cubic perovskite SrRuO3 / LDA (remark: doubtful) / cell volume per atom: 11.6 A^3/atom; vs experiment: SrRuO3 (Pnma): volume 12.08 Å³/atom (diffraction)
trigonal TiSi4C5 (space group P3m1, #156) / PBEsol / cell volume per atom: 10.8 A^3/atom
rhombohedral K2ClBr (space group R-3m, #166) / MACE-MPA-0 (machine-learned potential) / cell volume per atom: 35.1 A^3/atom
shandite Ni3Sn2S2, under 15 GPa pressure / LDA / cell volume per atom: 13.7 A^3/atom; vs experiment: Ni3Sn2S2 (R-3m) at ambient pressure: volume 16.19 Å³/atom (diffraction)
fcc Ta / PET-MAD-S 1.6 (machine-learned potential) / cell volume per atom: 18.6 A^3/atom; vs experiment: Ta (P-421m): volume 18.44 Å³/atom (295 K, diffraction)
half-Heusler LuAuSn / PBE / cell volume per atom: 24.6 A^3/atom; vs experiment: volume 23.58 Å³/atom (diffraction)
cubic LiAg2Ge (space group Fm-3m, #225) / PBE / cell volume per atom: 16.6 A^3/atom; vs experiment: volume 15.82 Å³/atom (diffraction)
orthorhombic In3Ga (space group Cmmm, #65), under 3 GPa pressure / PET-OMat-S (machine-learned potential) / cell volume per atom: 23.8 A^3/atom